First-principles data

VASP (RPBE) run on Rh/Ir(111) at −1% strain finished: d-band centre = -1.85 eV, lowest exchange energy with the second layer = -0.04 eV, overpotential of oxygen reduction = 1.22 V, overpotential of hydrogen evolution = 0.14 V, dissolution potential = 0.803 V
Our DFT code (LDA, charged gate) run on F|Si1Ge2Si1|F at +3% strain with 10.5×10¹² electrons per cm² finished: Stark shift of the gap = -42 meV
r2SCAN+rVV10 run on CaBi2O6 in P-31m finished: formation energy = -1.5 eV per atom
r2SCAN+rVV10 run on Ba3PtN in Pnma finished: formation energy = -0.7 eV per atom
HSE06 run on Rb3VO4 in P2_1/m finished: computed band gap = 5.5 eV
PET-MAD corrected by r2SCAN, by classical dynamics run on KNaHg2F6 in Pmc2_1, element: F, temperature: 800, vacancies: 0 finished: log10 of F's tracer diffusion coefficient (or its upper limit) at 800 K in the perfect crystal, in dynamics under a potential corrected by DFT = -4.95 cm²/s, log ionic conductivity of F (or its upper limit) at 800 K in the perfect crystal = 0.30 log₁₀ of S/cm, activation energy of F's diffusion in the perfect crystal, in dynamics under a potential corrected by DFT = 0.29 eV
r2SCAN+D4 run on HgCd2Cl6 in C2/m finished: density-of-states mass of the electrons = 0.52 mₑ, electrons' least distance to the next band, among the states near their edge = 1.66 eV, electron mass in the lightest direction = 0.51 mₑ, electron mass in the heaviest direction = 0.59 mₑ, electrons' distance to the next band at their edge = 1.78 eV, density-of-states mass of the holes = 4.12 mₑ
r2SCAN+rVV10 run on NbS2Cl2 in P-1 finished: computed band gap = 1.8 eV; vs experiment: NbS2Cl2 (C2/m): band gap = 1.89 eV (single crystal, 298 K, indirect, optical absorption)
Our DFT code (PBEsol) run on Ge: germanium with 1 B, 1 C and 1 H added, and 2 Ge removed, structure 9ea02a finished: energy from the start = 1.13 eV
PBE run on NaW2P3 in P6_3/mmc, non-spin-polarized finished: density = 7.99 g/cm³, cohesive energy = 5.15 eV/atom, states at Fermi level = 0.38 per eV per atom
r²SCAN run on MgTi3C2 in P6_3/mmc finished: density = 3.87 g/cm³, energy above competing phases = 34 meV/atom, cohesive energy = 5.88 eV/atom, states at Fermi level = 0.40 per eV per atom
Our DFT code (r2SCAN) run on 4H-SiC, doped with 10^19.35 cm⁻³ Al, grown at 1600 °C with anion share 1 finished: log10 of the holes per cm³ = 18.59, log10 of the compensating charge per cm³ = 13.11, supersaturation = -0.516 eV
r²SCAN run on Co2CuGe in P-3m1 finished: magnetic moment = 0.8 μB per atom
r2SCAN+rVV10 run on La2AuO2 in I4/mmm, (001) surface finished: work function = 3.5 eV
r²SCAN run on nitratine (NaNO3) in R-3c finished: volume = 12 Å³ per atom; vs experiment: volume = 12.48 Å³/atom (293 K, diffraction)
r²SCAN run on Na2AlH5 in C2/c finished: energy above competing phases = 23 meV/atom